Computed values

Compound  Symmetry  Case  observed  Functional  Remark  Result
spinel MnO<sub>2</sub>  -  -  MnO2 (P42/mnm): volume = 9.26 Å³/atom (diffraction)  PBE  -  volume per atom 11.2 A^3/atom
KLuS2  R-3m  at 1 GPa  KLuS2 (R-3m) at ambient pressure: volume = 24.61 Å³/atom (301 K, diffraction)  r²SCAN  -  volume per atom 24.3 A^3/atom
TiTaW<sub>2</sub>N<sub>4</sub>  No. 156  -  -  PET-OMAD-S (machine-learned potential)  -  lowest Γ-point phonon frequency excluding acoustic modes (imaginary reported as negative) -32.68 cm-1
Rb<sub>3</sub>K<sub>3</sub>Au<sub>2</sub>O<sub>2</sub>  No. 115  under uniaxial strain of -2.4% in the [110] direction  -  PBE  -  elastic strain energy 1.529 meV atom⁻¹; σ<sub>uniaxial</sub> (tensile > 0) -0.580 GPa
Nb<sub>2</sub>Ti<sub>3</sub>N<sub>5</sub>  No. 71  -  -  PBE  -  ΔE<sub>f</sub> -1.51 eV per atom
La<sub>2</sub>MnPtO<sub>6</sub>  No. 14  -  -  PBE+U  -  magnetic moment per atom 0.00 Bohr magnetons per atom
Mg<sub>14</sub>AlSb  No. 187  -1.2% biaxial strain parallel to (10-10)  -  PBE  -  electronic DOS in a window of about ±0.4 eV centered on the Fermi energy 0.394 states/eV per atom; mean in-plane stress σ<sub>∥</sub> (positive = tensile) -0.840 GPa
K3NaS2O8  P-3m1  +2.4% biaxial strain in the (10-10) plane, other dimensions held  -  PBE0@PBE  -  calculated energy gap 7.89 eV
zinc-blende CdO  -  -  -  SevenNet-0 (machine-learned potential)  -  Voigt–Reuss–Hill shear modulus 17.99 GPa; E<sub>Hill</sub> 50.53 GPa; C11 99.44 GPa; C12 81.91 GPa; C44 29.01 GPa
KTlCl<sub>2</sub>  No. 164  -  -  PBE  -  lowest Γ-point phonon frequency excluding acoustic modes (imaginary reported as negative) 43.84 cm-1
SnNb<sub>2</sub>S<sub>6</sub>  No. 164  -  -  PBE+D3(BJ)  -  volume per atom 19.7 A^3/atom
ZnO  -  -  band gap = 3.4 eV (0 K)  GW (G0W0 from PBE)  -  calculated energy gap 2.04 eV
Sc<sub>2</sub>GaN<sub>3</sub>  No. 71  -  -  PBE  -  ΔE<sub>f</sub> -1.22 eV per atom
MgGeNAs  P3m1  -  -  r²SCAN  -  ΔE<sub>f</sub> -0.44 eV per atom
HfMo3N4  Cmmm  -  -  vdW-DF-C09  -  lowest Γ-point phonon frequency excluding acoustic modes (imaginary reported as negative) -291.4 cm-1
BaPbZr2O6  P4/mmm  +0.8% uniaxial strain along [001]  -  PET-OMAD-S (machine-learned potential)  -  elastic strain energy 0.754 meV atom⁻¹; σ<sub>uniaxial</sub> (tensile > 0) 2.090 GPa
Co<sub>2</sub>PtNiP<sub>2</sub>  No. 189  -  -  PBE  -  volume per atom 12.0 A^3/atom
MgO  P42/mnm  -  MgO (rock salt, Fm-3m): Poisson's ratio = 0.185 (300 K, Hill average of single-crystal constants, ultrasonic pulse)  PET-MAD-S 1.6 (machine-learned potential)  -  C44 46.46 GPa; Poisson's ratio ν<sub>H</sub> in the Hill approximation 0.336
ferroelectric LiNbO3  R3c  -  -  AM05  -  energy per atom referenced to the R-3c structure -27.70 meV atom⁻¹
Sc<sub>3</sub>InAlN<sub>5</sub>  No. 160  under uniaxial strain of -1% in the [1-100] direction  -  PBE  -  directionally averaged hole effective mass (harmonic mean) 0.647 mₑ; elastic strain energy 1.179 meV atom⁻¹; σ<sub>uniaxial</sub> (tensile > 0) -3.257 GPa
Al3GaAs4  P-43m  +4.5% biaxial strain in the (111) plane  -  r²SCAN  doubtful: it includes the strain energy of another functional's geometry  elastic strain energy 68.00 meV atom⁻¹
Al<sub>5</sub>PAs<sub>4</sub>  No. 82  -  -  LDA  -  calculated energy gap 1.33 eV
SnSi<sub>2</sub>Ge<sub>3</sub>  No. 44  under uniaxial strain of -1% in the [001] direction  -  GFN1-xTB (tight binding)  -  volume per atom 24.4 A^3/atom
BeHg<sub>3</sub>Zn<sub>2</sub>S<sub>6</sub>  No. 8  -  -  GLLB-SC  -  calculated E<sub>g</sub>^dir 1.439 eV
PbCdSTe  No. 160  -  -  revPBE+U  -  electron effective mass m* 0.19 mₑ
NbZrTi2Si4  Pm  -  -  MACE-MPA-0 (machine-learned potential)  -  lowest Γ-point phonon frequency excluding acoustic modes (imaginary reported as negative) 128.1 cm-1
Mg<sub>3</sub>ZnO<sub>4</sub>  No. 65  -1% biaxial strain parallel to (001)  -  PBEsol  without LO-TO splitting  highest optical phonon frequency at Γ 568 cm-1
TaSbSe<sub>5</sub>  No. 107  -  -  PET-OMat-S (machine-learned potential)  -  lowest Γ-point phonon frequency excluding acoustic modes (imaginary reported as negative) -28.88 cm-1
CuSnO<sub>2</sub>  No. 99  at 2 GPa  -  r2SCAN+D3(BJ)  -  a-axis lattice constant 3.789 Å; cell parameter along the c axis 4.089 Å; crystal density 6.061 g/cm³; average nearest-neighbor distance 2.002 Å
SnGeO2  P4/nmm  +3% biaxial strain in the (001) plane, other dimensions held  -  rev-vdW-DF2  -  lowest Γ-point phonon frequency excluding acoustic modes (imaginary reported as negative) -125.9 cm-1
CoNiO<sub>4</sub>  -  2D sheet, +2% uniaxial strain along the shortest lattice vector, other dimensions fixed  -  PBE  -  magnetic moment per atom 0.17 Bohr magnetons per atom
KBiTi<sub>2</sub>O<sub>6</sub>  No. 25  -  -  r²SCAN  doubtful  electron effective mass m* 1.86 mₑ